Ti2CSn MAX phase (space group P6_3/mmc) (at a (0001) biaxial strain of +1.6%, indices referred to the ordered structure's axes) was studied in optB88-vdW, where its DOS near EF (about ±0.4 eV) equals 0.513 states/eV per atom.

Sr2Ca2Al6O13 (space group Fmm2) was studied in PW91 (remark: doubtful: it includes the strain energy of another functional's geometry), where its ΔH_mix relative to Ca4Al6O13 (I-43m) and Sr4Al6O13 (I-43m) equals 3.701 meV atom⁻¹.

A neutral O vacancy (site 1 of 4) in V2O5 (space group Pnma) (28-atom cell) was studied in r2SCAN meta-GGA, where its total spin magnetic moment of the cell equals 2 Bohr magnetons and its largest local magnetic moment (spin contribution) equals 0.811 Bohr magnetons.

A Pt substitutional on Ni (PtNi) in NiCuAl2 (space group P4/mmm) (12.5% Pt doping) was studied in DFT-LDA, where its DOS near EF (about ±0.4 eV) equals 0.241 states/eV per atom.

In the lab, LiP5 (Pna21) shows a = 10.439, b = 6.584, c = 6.545 Å (diffraction, on the paper's own axes). Within DFT (PBE), LiP5 (space group Pna2_1) is found to have an a-axis lattice constant of 10.50 angstrom, a lattice parameter b of 6.695 angstrom, a unit-cell parameter c of 6.616 angstrom, a ρ of 2.310 g/cm3, a mean nearest-neighbor separation of 2.263 angstrom and a shortest interatomic distance of 2.192 angstrom.

Within optB88-vdW, a (110) film of SrF2 (about 8 Å thick) is found to have an E_vac − E_CBM of 1.17 eV.

Within DFT (PBEsol), Pb substituting for Tl in a sheet of TlGeF3 (1 in 4) is found to have a theoretical largest gap near EF of 2.433 eV and a theoretical HOMO-LUMO gap of 0.604 eV.

Ni substituting for Ir in IrCuAl4 (space group I422) (1 in 4) was studied in DFT (PBE), where its DOS near EF (about ±0.4 eV) equals 0.390 states/eV per atom.

Within r2SCAN meta-GGA, the (11-20) facet of Nb2CN (space group R-3m) (slab thickness = 9.5 Å) is found to have a work function of 3.52 eV.

Within DFT (PBEsol), a neutral Zn vacancy defect (VZn) in cubic spinel ZnIn2O4 (28 atoms per supercell) (remark: doubtful) is found to have a total spin magnetic moment of the cell of 2 Bohr magnetons and a largest local magnetic moment (spin contribution) of 0.312 Bohr magnetons.

Within DFT (PBE), Ti substituting for Fe in Li2InFeO4 (space group F222) (1 in 4) (remark: doubtful: the moment doesn't fit the electron count, so bands are partly filled on this k-mesh) is found to have a total spin magnetic moment of the cell of 4.228 Bohr magnetons and a largest local magnetic moment (spin contribution) of 3.822 Bohr magnetons.

A neutral Se-on-S antisite defect (SeS) in NbWSSe3 (space group P3m1) (24-atom supercell, referenced to the pure elements) was studied in DFT (PBE) (remark: doubtful: it includes the strain energy of another functional's geometry), where its formation energy E_f equals 0.50 eV.

Within r2SCAN meta-GGA, MgZn3Sn2O8 (space group Pm) (remark: doubtful: it includes the strain energy of another functional's geometry) is found to have an E_form of -1.87 eV/atom.

Within rSCAN, the neutral B interstitial (B_i) in Ta2NbN3 (space group Pmc2_1) (24-atom supercell, referenced to the pure elements) (remark: doubtful: it includes the strain energy of another functional's geometry) is found to have a formation energy E_f of 4.46 eV.

GeSiO4 (space group I41md) was studied in rigid-ion Morse (force field), where its volume per atom equals 8.9 A^3/atom.

SrMgO4 (space group P2_1/c) was studied in DFT (PBEsol), where its me* equals 1.18 m0.

Within DFT (PBE), a Sn substitutional on N (SnN) in zinc-blende GaN (space group F-43m) (substituted fraction x = 1/27) (remark: doubtful: the moment doesn't fit the electron count, so bands are partly filled on this k-mesh) is found to have a total spin magnetic moment of the cell of 0.852 Bohr magnetons and a largest local magnetic moment (spin contribution) of 0.233 Bohr magnetons.

Within DFT (PBEsol), the (010) surface of Cd3HgTe4 (space group Cm) (9.2 Å film) is found to have an ionization energy of 5.30 eV.

Within DFT (PBEsol), SnGe4Se2Te3 (space group Cm) is found to have an a-axis lattice constant of 7.306 angstrom, a lattice parameter b of 4.121 angstrom and a unit-cell parameter c of 16.96 angstrom.

Within HSE06 hybrid DFT, a free-standing 2D crystal of CdBr2 is found to have an ionization energy of 8.15 eV.

Within rSCAN, the (010) facet of CsRbCu2O4 (space group Amm2) (slab thickness = 12.7 Å) is found to have an ionization energy of 3.91 eV.

In experiments on ZrO2 (phase not stated), the formation enthalpy is -1096.7 kJ/mol, or -3.7889 eV/atom. Within DFT (PBE), orthorhombic-I ZrO2 (space group Pbca) (remark: doubtful: it includes the strain energy of another functional's geometry) is found to have an E_form of -3.42 eV/atom.

Experiment gives HfTiO4 (orthorhombic, Pbcn) an optical gap of 3.42 eV (film, as deposited, indirect allowed transition, XPS Hf:Ti 0.48:0.52, optical absorption). Within HSE06 hybrid DFT, HfTiO4 (space group Pc) is found to have a theoretical largest gap near EF of 4.825 eV and a theoretical HOMO-LUMO gap of 4.825 eV.

Within RPBE, the (10-10) facet of AlIn2Ga3As6 (space group P31m) (slab thickness = 12.3 Å) is found to have an E_vac − E_CBM of 3.49 eV.

TaZrTe3S (space group Pm) was studied in PBE+D3(BJ), where its theoretical VBM–CBM gap equals 0.00 eV.

L12 ScPt3 (space group Pm-3m) was studied in rev-vdW-DF2, where its DOS near EF (about ±0.2 eV) equals 0.710 states/eV per atom and its average band velocity magnitude at EF equals 3.840 10⁵ m/s.

Within DFT-LDA, the (11-20) facet of TaNbC2 (space group P-6m2) (slab thickness = 5.5 Å) is found to have a mean nearest-neighbor separation of 2.061 angstrom, a z_max − z_min of the slab's atomic positions of 4.095 angstrom and a shortest interatomic distance of 2.016 angstrom.

The (001) surface of ZrPtSi (space group Pnma) (11.4 Å film) was studied in PET-OMAD-S (machine-learned potential), where its γ_surf equals 2.36 J/m^2.

A free-standing 2D crystal of HfZrS4 (space group P2/m) (2 layers thick) was studied in DFT-LDA, where its ionization energy equals 6.29 eV.

A neutral Au-on-In antisite defect (AuIn) in LiAuCuIn (space group F-43m) (32-atom supercell, referenced to the pure elements) was studied in DFT (PBEsol) (remark: doubtful), where its formation energy E_f equals -0.06 eV.

Within DFT (PBE), Ga4PN3 (space group P-43m) is found to have a ΔH_mix relative to GaN (F-43m) and GaP (F-43m) of 199.6 meV atom⁻¹.

Within r2SCAN meta-GGA, the neutral C self-interstitial (C_i) in Zr3C2 (space group R-3c) (30 atoms per supercell) is found to have a DOS near EF (about ±0.4 eV) of 0.476 states/eV per atom.